DFT results

Q: What does r²SCAN give for tin on the chromium site in Cr2MnO4 (F-43m) (site fraction 1/8) (remark: doubtful: the moment doesn't fit the electron count, so bands are partly filled on this k-mesh)?
A: The net spin magnetic moment per cell is 21.05 μ_B and the maximum atom-resolved spin moment is 3.927 μ_B.

Task: estimate the r²SCAN result for a (11-20) slab of MoTiN2 (P63/mmc) (t_film = 4.3 Å).
Answer: calculated VBM–CBM gap 0.00 eV

Q: What does PBE+D3(BJ) give for arsenic on the tellurium site in In4TeSeS2 (R3m) (site fraction 1/4) (remark: doubtful: the moment doesn't fit the electron count, so bands are partly filled on this k-mesh)?
A: The net spin magnetic moment per cell is 0.517 μ_B and the maximum atom-resolved spin moment is 0.097 μ_B.

Q: What does LAK give for a (0001) slab of α-quartz GeO2 (P3121) (t_film = 9.5 Å)?
A: The VBM depth below vacuum is 8.74 eV.

Q: What does LDA give for the (11-20) surface of In3P2As (P3m1) (4.3 Å film)?
A: The calculated VBM–CBM gap is 1.67 eV.

Task: estimate the PBE result for Ga4PN3 (P-43m).
Answer: average volume per atom 13.8 Å3/atom

Task: estimate the r²SCAN result for a neutral vacancy on the oxygen sublattice (next to 1 Ir and 2 Ti) in IrTiO4 (Cmmm) (24 atoms per supercell, pure elements as reference).
Answer: defect formation energy 3.83 eV

Q: What does PBEsol give for the (110) surface of PbBi (P4/mmm) (5.0 Å film)?
A: The average DOS within approximately ±0.2 eV of the Fermi level is 0.471 states/eV per atom.

Task: estimate the PET-OMAD-S (machine-learned potential) result for Bi substituting for S (site 1 of 4) in TaMoS4 (P-3m1) (1 in 24) (remark: doubtful: it includes the strain energy of another functional's geometry).
Answer: ΔE_sub 1.93 eV

Q: What does PBE+D3(BJ) give for ReMoS2Te2 (Cm)?
A: The mean layer spacing is 6.600 Å.

Task: estimate the MACE-MPA-0 (machine-learned potential) result for a neutral vacancy on the silicon sublattice (next to 2 C) in Si2C (Imm2) (supercell size: 30 atoms, chemical potential limit: Si-rich).
Answer: defect formation energy 0.83 eV

Task: estimate the MACE-MPA-0 (machine-learned potential) result for neutral hydrogen at an interstitial site in 1T-TiSe2 (supercell size: 27 atoms, chemical potential limit: Ti-rich) (remark: doubtful: it includes the strain energy of another functional's geometry).
Answer: defect formation energy 0.64 eV

Task: estimate the PBE result for a (11-20) slab of ordered Ta0.5Nb0.5N (P-6m2) (t_film = 6.0 Å).
Answer: mean nearest-neighbour distance 2.070 Å, height difference between the highest and lowest nuclei in the film 4.403 Å and min. internuclear distance 2.003 Å

Experiment gives Mg0.5Zn0.5O (alloy) a band gap of 4.5 eV (film).
Q: What does HSE03 give for copper on the zinc site (site 1 of 2) in ordered Mg0.5Zn0.5O (P3m1) (site fraction 1/8)?
A: The calculated maximum bandgap in the neighbourhood of the Fermi energy is 1.548 eV, the calculated E_LUMO − E_HOMO is 0.000 eV, the net spin magnetic moment per cell is 1 μ_B and the maximum atom-resolved spin moment is 0.624 μ_B.

Task: estimate the PBE+D3(BJ) result for a two-dimensional crystal of In3Te4 (R-3m) (number of layers: 2).
Answer: mean nearest-neighbour distance 2.943 Å, thickness between the outermost atoms 23.94 Å and mean layer spacing 13.37 Å

Task: estimate the HSE06@PBE result for a (100) slab of AlGa2As3 (Imm2) (t_film = 10.1 Å).
Answer: VBM depth below vacuum 5.44 eV

Task: estimate the LAK result for ordered Nb0.5Ta0.5Si (Pmm2).
Answer: average DOS within approximately ±0.4 eV of the Fermi level 0.398 states/eV per atom

Q: What does PBE give for a (11-20) slab of Zn2HgMgO4 (P3m1) (t_film = 5.0 Å)?
A: The mean nearest-neighbour distance is 1.945 Å, the height difference between the highest and lowest nuclei in the film is 3.843 Å and the min. internuclear distance is 1.860 Å.

Task: estimate the PBE result for a (10-10) slab of TaSiC2 (P63mc) (t_film = 11.1 Å).
Answer: E_surf 1.52 J/m2

Q: What does MACE-MPA-0 (machine-learned potential) give for the (100) surface of FeCl2 (P42/mnm) (11.9 Å film) (remark: not the ground state)?
A: The E_surf is -0.07 J/m2.

Task: estimate the PBEsol result for the (100) surface of CoNiGeSi (P21) (4.5 Å film).
Answer: mean nearest-neighbour distance 2.329 Å, height difference between the highest and lowest nuclei in the film 3.088 Å and min. internuclear distance 2.275 Å

Task: estimate the PBEsol result for Mn substituting for Ti in TiVC2 (P4/mmm) (1 in 8).
Answer: average DOS within approximately ±0.4 eV of the Fermi level 0.427 states/eV per atom, DOS spin polarization near EF -0.70 %, net spin magnetic moment per cell 1.882 μ_B and maximum atom-resolved spin moment 1.657 μ_B

Task: estimate the PBE result for a (001) slab of α-Sn (Fd-3m) (H-passivated thin film, t = 11.6 Å).
Answer: electron affinity χ 4.53 eV

Task: estimate the PBE+U result for copper on the cadmium site (next to 4 S) in Cd2HgS2Se (P3m1) (site fraction 1/8) (remark: doubtful).
Answer: net spin magnetic moment per cell 0.448 μ_B and maximum atom-resolved spin moment 0.074 μ_B

Task: estimate the PET-MAD-S 1.6 (machine-learned potential) result for Cu2LaSi2 (I4/mmm).
Answer: enthalpy of formation -0.60 eV per atom

Task: estimate the PBE result for a (110) slab of zinc-blende AlN (t_film = 15.6 Å).
Answer: E_surf 2.22 J/m2

When bulk GaSe (P63/mmc) is measured, the smallest direct gap is 1.97 eV (powder, diffuse reflectance).
Q: What does LDA+SOC give for a two-dimensional crystal of 2H beta-GaSe (number of layers: 2)?
A: The calculated lowest direct band-gap energy E_dir is 1.433 eV.

Q: What does PBEsol give for a neutral vacancy on the indium sublattice (site 5 of 6) in In3As2Sb (P1) (supercell size: 24 atoms) (remark: doubtful)?
A: The net spin magnetic moment per cell is 0.027 μ_B and the maximum atom-resolved spin moment is 0.004 μ_B.

Task: estimate the PBEsol result for a (11-20) slab of NiRuSi4 (R-3m) (t_film = 5.8 Å) (remark: doubtful).
Answer: average DOS within approximately ±0.2 eV of the Fermi level 0.441 states/eV per atom

Task: estimate the LDA result for a (001) slab of CuMgO2 (I41/amd) (t_film = 9.1 Å).
Answer: work function 4.87 eV

Q: What does r²SCAN give for a neutral indium antisite on the gallium site in GaIn2As3 (Cm) (supercell size: 30 atoms)?
A: The average outward displacement of the defect's nearest neighbors is 0.143 Å and the maximum host-atom displacement is 0.151 Å.

In experiments on HgSO4 (Pmn21), the formation enthalpy is -704.17 kJ/mol (298 K).
Q: What does PBE+D3(BJ) give for HgSO4 (Pmn21)?
A: The enthalpy of formation is -1.07 eV per atom.